Simulation summary

- chalcopyrite copper aluminum diselenide, temperature: 600, bands: hse06, carriers: holes, doping: 19: AMSET without the carriers' screening of phonons (r2SCAN's bands fitted to HSE06's, without spin-orbit coupling) p-type Seebeck coefficient S (10¹⁹ cm⁻³, 600 K, AMSET) 468 μV/K, (S²σ)_max for hole doping (AMSET, T = 600 K) 20.5 μW/(cm K²), AMSET best-axis power factor S²σ at optimal hole doping at 600 K 21.6 μW/(cm K²), p-type power factor anisotropy at 600 K (AMSET, best-axis peak over worst-axis value at the same doping) 1.1, peak p-type ZT at 600 K with an assumed lattice thermal conductivity 0.68
- K6Ti2O7 (space group P2_1/c): HSE06 calculated energy band gap 5.0 eV
- ordered CuInTe0.5S1.5 (space group C2): Boltzmann equation in r2SCAN relative coherence contribution to the lattice thermal conductivity at 300 K (BTE, r2SCAN) 1.51 %, κL anisotropy (max/min) at 300 K from the r²SCAN phonon BTE 1.11, lattice contribution to the thermal conductivity along the least conducting axis at 300 K, calculated by solving the BTE with the r²SCAN functional 5.96 W/(m K), mean phonon Γ/ω (r2SCAN, 300 K) 2.5 %, average lattice thermal conductivity at 300 K (r2SCAN) 6.27 W/(m K)
- Ca3Au2Bi2 (space group Cmmm): r2SCAN theoretical density 8.23 g/cc, formation energy ΔEcp relative to the most competing phases 39 meV per atom, cohesive energy (E_coh) 3.39 eV per atom, DOS at EF 0.31 per eV per atom
- ordered Mg0.5Cd0.5Te (space group P-4m2): AMSET without the carriers' screening of phonons (r2SCAN's bands fitted to HSE06's, with spin-orbit coupling) relative contribution of polar optical phonons to hole scattering in the pure crystal at 600 K 94 %, p-type power factor anisotropy at 600 K (AMSET, best-axis peak over worst-axis value at the same doping) 1.1, AMSET best-axis power factor S²σ at optimal hole doping at 600 K 10.0 μW/(cm K²), electrical conductivity σ computed with AMSET for 10¹⁹ cm⁻³ hole doping at 600 K 18 S/cm, μp from AMSET at 600 K and 10¹⁹ holes/cm³ 11 cm²/(V s)
- SrCuSbOSe2 (space group P2_1/m): r2SCAN+rVV10 G 29 GPa, Young's modulus of elasticity 73 GPa
- Ba4Mo3O10 (space group I4/mmm): r2SCAN+U theoretical density 6.67 g/cc, formation energy ΔEcp relative to the most competing phases 11 meV per atom
- La4GeP2 (space group Cmcm): r2SCAN hyperbolic window width ΔE 0.00 eV, chroma in the L*a*b* color space 4, L* 65, colour coordinate a* 2, CIE 1976 colour parameter b* -3, smallest principal plasma frequency ħω_p 0.81 eV
- YbRu (space group Pm-3m): r2SCAN magnetization M 0.0 Bohr magnetons per atom
- Ni2Ga (space group P6_3/mmc): r2SCAN calculated energy band gap 0.0 eV
- Sc6SbO12 (space group R-3): r2SCAN heat of formation -3.3 eV per atom
- ordered Hf0.5Zr0.5O2 (space group P2_1/c): r2SCAN+rVV10 mean atomic volume 13 A^3/atom
- pyrite-type magnesium ditelluride: r2SCAN mean atomic volume 30 A^3/atom; vs experiment: volume 28.89 Å³/atom (diffraction)
- K2NiO2 (space group I4/mmm), temperature: 300, grain: 20, mass of: O, mass: 39.0: Boltzmann equation in r2SCAN+U, with O's mass set to 39 average frequency-normalised phonon broadening at 300 K from Boltzmann transport in r2SCAN+U with a modified mass for one element 3.03 %, interband tunnelling share of the lattice thermal conductivity at 300 K (Boltzmann equation, r²SCAN+U, modified mass for one element) 5.64 %, 4ph share of the total scattering rate of heat-carrying phonons at 300 K (r2SCAN+U phonon BTE, mass substitution on one element) 23.0 %, mean free path above which phonons carry half of the heat at 300 K (Boltzmann transport equation, r²SCAN+U, altered mass for one element) 10.6 nm
- Ta5GeB2 (space group I4/mcm): r2SCAN current spin polarization (I_maj − I_min)/(I_maj + I_min) 0.00 %, lowest Drude plasma frequency in any crystal direction 3.49 eV, largest principal plasma frequency 3.58 eV, ρ × λ 19.5 10⁻¹⁶ Ω m², resistivity × electron MFP, best axis 18.5 10⁻¹⁶ Ω m², ρ0λ along the worst transport axis 21.8 10⁻¹⁶ Ω m²
- Fe3CoB4 (space group Pm): r2SCAN, from the optical spectrum plasma frequency ωp of the free electrons 2.02 eV
- CaSnCl4(100) slab (space group C2/m): r2SCAN valence band maximum below the vacuum level 6.9 eV
- Ca3As2P (space group P-62m): HSE06 calculated smallest valence-to-conduction band separation at the same k-point 1.68 eV, calculated band gap in the presence of spin-orbit coupling 0.40 eV
- NaAgGa2O4 (space group I-4): HSE06 mean atomic volume 13 A^3/atom
- CaSnO3 (space group R-3), (0001) surface: r2SCAN+rVV10 surface energy per unit area 1.1 J/m2
- ordered BaHf0.125Ti0.875O3 (space group I4mm): HSE06 calculated energy band gap 3.4 eV
- Ca3Bi4O12 (space group Im-3m): r2SCAN mean atomic volume 16 A^3/atom
- InSiTe3 (space group P-31m): DD-r2SCANH with spin-orbit coupling offset of the lowest direct gap above the band gap computed with DD-r²SCANH 0.37 eV
- Sc11Cu4Al9(230) slab (space group Cmmm): r2SCAN surface energy per unit area 1.6 J/m2
- Ba3Mo2O8 (space group C2): r2SCAN+U mean atomic volume 17 A^3/atom
- KCu2VSe4 (space group Ama2): r2SCAN+rVV10 B0 28 GPa
- InGa3Te4 (space group P63mc): r2SCAN G 12 GPa, Young's modulus of elasticity 28 GPa
- orthorhombic zinc germanium nitride (space group Pna2_1): r2SCAN+D4 theoretical density 6.10 g/cc, formation energy ΔEcp relative to the most competing phases -236 meV per atom
- Nb3Se2 (space group I4/mmm): PBEsol lowest principal resistivity ρ_min at 300 K (phonon scattering only) 16.73 μΩ cm, ρ_max/ρ_min over crystal directions 10.73, ρph(77 K) from Ziman's resistivity formula 3.49 μΩ cm, relative temperature coefficient of the electron-phonon resistivity, d(ln ρ)/dT, at 300 K 0.365 % per K, Drude transport lifetime τtr at T = 300 K 11.6 fs, unscreened plasma energy ħω_p calculated with the PBEsol functional 4.20 eV
- Fe8Co2Si(111) slab (space group C2/m): r2SCAN surface energy per unit area 2.7 J/m2
- Si3As4 (space group P-43m): G₀W₀@r2SCAN (with r2SCAN's spin-orbit coupling added) minimum vertical band gap from one-shot GW with spin-orbit coupling 1.14 eV, calculated G₀W₀+SOC gap difference Eg(direct) − Eg(fundamental) 0.02 eV
- Ba2Bi2O5 (space group P2_1/c): HSE06, on the structure from r2SCAN+rVV10 HSE06 electronic dielectric constant 4.64